Simulation summary

DFT-r2SCAN predicts that Ge4 Sn1 Te5 in C2/m (remark: doubtful: the gap is so narrow that the bands may be crossed or inverted) has a calculated smallest direct gap of 0.111 eV.
DFT-HSE06 predicts that P4 Pd1 Si3 in I-42m has a calculated smallest direct gap of 1.261 eV.
DD-RSH-CAM gives monoclinic AlNbO4 in C2/m (+1.5% shear strain between [100] and [010]) a calculated smallest direct gap of 7.093 eV.
r2SCANh predicts that Ag1 Cd2 Cu3 Se8 Si2 in C2 has a calculated smallest direct gap of 1.363 eV.
DFT-HSE06 predicts that Cd1 F6 Hf1 in R-3 (at a pressure of 6 GPa) has a calculated smallest direct gap of 8.254 eV.
DFT (LDA) gives Ge in P43212 (+3% biaxial strain in the (100) plane) a calculated smallest direct gap of 0.192 eV.
HSE12s predicts that Be3 Cd2 Te5 in I-4m2 has a calculated smallest direct gap of 2.524 eV.
Experimentally, Xe (solid, Fm-3m) at ambient pressure has a band gap of 9.33 eV. rev-vdW-DF2 predicts that Xe in Fm-3m (at a pressure of 8 GPa) has a calculated smallest direct gap of 6.689 eV.
DFT-HSE06 predicts that Hg2 Se4 Te1 Zn3 in Imm2 has a calculated smallest direct gap of 0.659 eV.
MN12-SX gives CaSc2O4 in Pnma a calculated smallest direct gap of 5.472 eV.
HSE06+D3 predicts that C6H14Fe2N4O4S2 in P-1 has a calculated smallest direct gap of 2.558 eV and a directional harmonic mean hole mass ⟨1/m_h*⟩⁻¹ of 4.592 m0.
Measurements on unstrained CrSi2 (P6222) find a smallest direct gap of 0.67 eV (optical absorption). DFT-HSE06 gives C40 CrSi2 in P6_222 (uniaxial [0001] strain of +1%) a calculated smallest direct gap of 1.494 eV.
DFT-r2SCAN gives hemusite (Cu6SnMoS8) a calculated smallest direct gap of 0.836 eV.
DFT-r2SCAN gives AlB5N6 in P3m1 a calculated smallest direct gap of 5.414 eV.
Measurements on unstrained O2 Si1 (P42/mnm) find an optical gap of 8.75 eV (single crystal, 290 K, optical absorption threshold). DD-PBE0 gives O2 Si1 in Ia-3d ((111) plane strained biaxially by +0.75%) a calculated smallest direct gap of 10.62 eV.
PBEsol+D3(BJ) gives CF4 in Cmc21 a calculated smallest direct gap of 9.329 eV.